[PBE0@PBE] ordered In0.25Ga0.25Al0.5N [P-42m, no. 111]: calculated bandgap energy = 3.8 eV
[rSCAN] rock-salt BaS [Fm-3m]: calculated bandgap energy = 2.5 eV [expt.: band gap 3.8 eV (rock salt, indirect)]
[WC] cubic CdTe [F-43m, no. 216], +1.5% biaxial strain in the (001) plane: calculated bandgap energy = 0.5 eV [expt.: unstrained CdTe (F-43m): band gap 1.45 eV (bulk)]
[GW (G₀W₀@PBE)] antifluorite Li2S, +1.5% biaxial strain in the (110) plane: calculated bandgap energy = 4.9 eV
[HSE06+D3(BJ)] wurtzite AlN [P63mc]: calculated bandgap energy = 5.5 eV [expt.: band gap 6.28 eV (hexagonal, 0 K)]
[GGA-PBEsol] C15 ZrW2, -0.5% biaxial strain in the (110) plane: calculated bandgap energy = 0.0 eV [expt.: unstrained ZrW2 (Fd-3m): band gap 0 eV (a metal, no gap)]
[HSE06@PBE] ordered In0.5Ga0.5N [R3m, no. 160]: calculated bandgap energy = 1.2 eV [expt.: In0.5Ga0.5N (alloy, wurtzite, P63mc): band gap 1.75 eV (film, 295 K, optical absorption)]
[GGA-PBEsol] rhombohedral Al4C3 [R-3m, no. 166]: calculated bandgap energy = 1.2 eV [expt.: band gap 2.3 eV (single crystal, optical absorption)]
[r²SCAN] ordered Ge0.125Si0.875 [I-42m, no. 121]: calculated bandgap energy = 0.7 eV
[GGA-PBE] antifluorite Rb2S: calculated bandgap energy = 2.0 eV
[DFT-LDA] ordered Sc0.5Al0.5N [R-3m, no. 166]: calculated bandgap energy = 0.6 eV
[GGA-PBEsol] ordered ZnSe0.5Te0.5 [P-4m2, no. 115], at 6 GPa: calculated bandgap energy = 1.1 eV [expt.: ZnSe0.5Te0.5 (alloy, F-43m) at ambient pressure: band gap 2.3 eV]
[HSE06@PBE] K2Pt [Fm-3m, no. 225]: calculated bandgap energy = 2.3 eV
[DFT-LDA] NaCl-type KH: calculated bandgap energy = 3.0 eV
[r²SCAN+D3(BJ)] B3 AlAs: calculated bandgap energy = 1.8 eV [expt.: band gap 2.16 eV (approximate)]
[PBE0@PBE] B3 ZnO, +2% uniaxial strain along [001]: calculated bandgap energy = 3.1 eV [expt.: unstrained ZnO (zinc blende, F-43m): band gap 3.27 eV]
[HSE06@PBE] rock salt SrSe, -3% biaxial strain in the (001) plane: calculated bandgap energy = 2.9 eV [expt.: unstrained SrSe (NaCl type, Fm-3m): optical gap 3.73 eV (300 K, absorption edge)]
[GGA-PBE] L12 PdPt3: calculated bandgap energy = 0.0 eV
[HSE] tetragonal PbTiO3 [P4mm, no. 99], +2% biaxial strain in the (001) plane: calculated bandgap energy = 2.9 eV
[GGA-PBEsol] ordered InP0.5As0.5 [P-4m2, no. 115] (remark: doubtful: the gap is so narrow that the bands may be crossed or inverted): calculated bandgap energy = 0.0 eV
[r²SCAN] B2NAs [P-4m2, no. 115] (remark: doubtful: so small a gap may close between the k-points): calculated bandgap energy = 0.0 eV
[HSE06@PBE] Ruddlesden-Popper Ba2SnO4: calculated bandgap energy = 4.4 eV
[GGA-PBE] delafossite LaCuO2 [R-3m]: calculated bandgap energy = 2.6 eV
[WC] rock salt CaTe [Fm-3m, no. 225]: calculated bandgap energy = 1.4 eV [expt.: optical gap 4.1 eV]